Computed values

[rVV10] A15 Ti3Ir: longitudinal speed of sound = 4.58 km/s, transverse speed of sound = 1.28 km/s, Debye temperature = 172 K [experiment: Debye temperature 238 K (calorimetric, specific heat)]
[r2SCAN+D4] K2Zn(CN)4 in Fd-3m: volume = 22.0 Å³ per atom [experiment: volume 22.41 Å³/atom (diffraction)]
[DFT (LDA)] Nb2SnC MAX phase in P63/mmc: isotropic shear modulus = 92.5 GPa, isotropic Young's modulus = 238 GPa, isotropic Poisson's ratio = 0.288, elastic constant C11 = 290 GPa, elastic constant C12 = 115 GPa, elastic constant C13 = 147 GPa [experiment: Young's modulus 216 GPa]
[DFT-r2SCAN] LaPt in Cmcm: lattice constant a = 3.987 Å, lattice constant b = 11.176 Å, lattice constant c = 4.541 Å [experiment: a = 3.974, b = 11.037, c = 4.558 Å (on the paper's own axes)]
[revPBE] orthorhombic Ba2GdInSe5 in Cmc2_1: lattice constant a = 4.359 Å, lattice constant b = 19.511 Å, lattice constant c = 13.629 Å [experiment: a = 4.269, b = 18.79, c = 13.269 Å (153 K, diffraction, on the paper's own axes)]
[r2SCAN+U] perovskite potassium trifluorocuprate(II) in I4/mcm: volume = 13.3 Å³ per atom [experiment: volume 13.48 Å³/atom (diffraction)]
[revPBE] Heusler Ni2MnSn in Fm-3m: net moment = 1.04 μB per atom [experiment: saturation moment per atom 0.995 μB (L2_1 Heusler)]
[DFT-r2SCAN] fcc nickel: volume = 10.5 Å³ per atom [experiment: volume 10.94 Å³/atom (diffraction)]
[r2SCAN-L] tetragonal Hf3Si2 in P4/mbm: lattice constant a = 7.002 Å, lattice constant c = 3.670 Å [experiment: a = 6.988, c = 3.675 Å (X-ray diffraction)]
[PBE+D3] monoclinic gold monoselenide in C2/m: volume = 22.4 Å³ per atom [experiment: volume 23.02 Å³/atom (diffraction)]
[B3LYP] hexagonal Re2C in P6_3/mmc: volume = 11.8 Å³ per atom
[vdW-DF-cx] bcc wolfram: longitudinal speed of sound = 5.25 km/s, transverse speed of sound = 2.85 km/s, Debye temperature = 377 K [experiment: longitudinal speed of sound 5180 m/s (298 K, annealed), transverse speed of sound 2.88 km/s, Debye temperature 400 K (low-temperature value)]
[DFT-PBE] tetragonal Mn3Ta2O8 in I4_1/a: energy of formation = -2.15 eV per atom
[rev-vdW-DF2] PbFCl-type strontium chloride fluoride: elastic constant C33 = 76.2 GPa, elastic constant C44 = 28.6 GPa, elastic constant C66 = 31.5 GPa [experiment: C33 76.8 GPa (ultrasonic and Brillouin scattering), C44 28.7 GPa (ultrasonic and Brillouin scattering), C66 31.5 GPa (ultrasonic and Brillouin scattering)]
[DFT (LDA)] orthorhombic BiCu3O2(SeO3)2Cl in Pmmn (remark: in its own antiferromagnetic order): net moment = 0.00 μB per atom
[SCAN] blythite (Mn5Si3O12): net moment = 0.65 μB per atom
[rVV10] zircon-type holmium vanadate: energy of formation = -3.23 eV per atom
[HSE06 with spin-orbit coupling] PtAs2 in Pa-3, on the r2SCAN structure: calculated least direct gap = 1.36 eV
[B3LYP] orthorhombic beryllium silicon nitride in Pna2_1: bulk modulus = 230 GPa
[DFT-HSE06] zincochromite (zinc chromite): volume = 10.3 Å³ per atom [experiment: volume 10.32 Å³/atom (298 K, diffraction)]
[RPBE] HfPtSn in F-43m: lattice constant a = 6.428 Å [experiment: a = 6.31 Å (diffraction)]
[AM05] hexagonal Lu5Si3 in P6_3/mcm: volume = 21.7 Å³ per atom [experiment: volume 22.35 Å³/atom (diffraction)]
[LAK] half-Heusler TiPtSn in F-43m: volume = 20.4 Å³ per atom [experiment: volume 19.48 Å³/atom (diffraction)]
[DFT-HSE06] tetragonal thallium indium telluride in I4/mcm: volume = 33.9 Å³ per atom [experiment: volume 32.28 Å³/atom (diffraction)]